Computed values

rhombohedral Au3BiNa2PRb (R3m, no. 160)
functional: AM05
remark: doubtful
CBM effective mass: 0.24 mₑ

cubic Cu6MoO8 (Pm-3, no. 200), -1.2% uniaxial strain along [110]
functional: DFT (r2SCAN)
V/N: 10.8 Å3/atom

YSc2BN4 (Pmmm)
functional: DFT (r2SCAN)
mh* (harmonic average over directions): 0.525 mₑ

B20 manganese monosilicide (P2_13, no. 198)
functional: DFT (PBEsol)
V/N: 11.2 Å3/atom
measured: volume 11.82 Å³/atom (diffraction)

orthorhombic Al5AsGaP5 (Pmm2, no. 25)
functional: DD-r2SCANH
calculated smallest direct gap: 2.474 eV

rhombohedral Co4FeNi2 (R3m, no. 160)
functional: DFT (r2SCAN)
density of electronic states g(E) within roughly 0.2 eV on either side of the Fermi level: 0.854 states/eV per atom
spin polarization near EF: -69.80 %
maximum site-projected spin moment: 2.685 μB

tetragonal Bi5Cu4U2 (I4/mmm, no. 139)
functional: PET-OMat-S (machine-learned potential)
remark: not the ground state
Voigt–Reuss–Hill shear modulus: 22.37 GPa
VRH Young's modulus: 60.02 GPa
C11: 96.04 GPa
C12: 50.21 GPa
C13: 47.56 GPa
C33: 87.19 GPa

cubic K3ScF6 (Fm-3m)
functional: WC
calculated energy gap: 6.44 eV

tetragonal Fe3Mn2Ni3Pd2 (P4/mmm, no. 123)
functional: PBEsol+DMFT
largest screened d-shell local moment in the paramagnetic phase: 3.539 μB
largest equal-time local magnetic moment of any d shell: 3.695 μB

orthorhombic CdHfMgO4 (Imma, no. 74)
functional: MACE-MPA-0 (machine-learned potential)
Voigt–Reuss–Hill shear modulus: 50.03 GPa
VRH Young's modulus: 132.8 GPa
ν_VRH: 0.327
isotropic aggregate VP: 5.337 km/s
polycrystalline transverse sound velocity: 2.706 km/s
Debye temperature (elastic): 382.4 K

orthorhombic HgMg3Se4 (Pmm2, no. 25)
functional: DFT (r2SCAN)
V/N: 27.0 Å3/atom

CaF2 (Fm-3m), +3% biaxial strain in the (110) plane, other dimensions held
functional: HSE03
CBM effective mass: 0.55 mₑ

C18H8B2N4O4 (P-1), at 1 GPa
functional: r2SCAN+D3(BJ)
remark: without LO-TO splitting
highest phonon wavenumber at q = 0 (without LO–TO splitting): 3257 cm^-1

rhombohedral Ga6O (R-3m, no. 166)
functional: DFT (r2SCAN)
V/N: 20.4 Å3/atom

Ru5Rh (C2/m)
functional: DFT (r2SCAN)
V/N: 13.5 Å3/atom

Zr2Ir2Al3Ga (Cm), +1% biaxial strain in the (010) plane
functional: DFT (r2SCAN)
lattice constant a: 9.816 Å
b: 4.138 Å
lattice parameter c: 6.727 Å
density: 8.721 g/cm^3
mean nearest-neighbour (NN) spacing: 2.589 Å
shortest Ga–X distance (X in the first shell): 2.563 Å

tetragonal CrCu6Mn (P4/mmm, no. 123)
functional: TPSS
remark: not the ground state
density of electronic states g(E) within roughly 0.2 eV on either side of the Fermi level: 0.523 states/eV per atom
spin polarization near EF: -46.89 %
maximum site-projected spin moment: 3.720 μB

cubic perovskite potassium nickel trifluoride, -0.75% biaxial strain in the (001) plane
functional: DFT (PBEsol)
remark: doubtful
CBM effective mass: 2.26 mₑ

orthorhombic In3PbRu2 (Pmna, no. 53)
functional: r2SCAN+SOC
density of electronic states g(E) within roughly 0.4 eV on either side of the Fermi level: 0.547 states/eV per atom
configurational energy (Fmmm ordering taken as zero): 2.662 meV atom⁻¹

tetragonal strontium aluminum tantalate (P4/mmm, no. 123), P4/mmm order with 67% unlike pairs
functional: GLLB-SC
calculated energy gap: 5.13 eV

cubic barium stannate, at 2 GPa
functional: hybrid DFT (HSE06)
V/N: 13.9 Å3/atom
measured: BaSnO3 (Pm-3m) at ambient pressure: volume 13.87 Å³/atom (diffraction)

C18H8N4O2 (C2/m), -2% uniaxial strain along [100]
functional: r2SCAN+D3(BJ)
V/N: 9.5 Å3/atom
measured: unstrained C18H8N4O2 (C2/m): volume 10.04 Å³/atom (296 K, diffraction)

cubic AgF6Rb2Y (Fm-3m, no. 225)
functional: hybrid DFT (HSE06)
lattice constant a: 9.184 Å
density: 4.130 g/cm^3
mean nearest-neighbour (NN) spacing: 2.402 Å

trigonal AlCaF6In (P312, no. 149)
functional: PET-MAD-S 1.6 (machine-learned potential)
V/N: 16.8 Å3/atom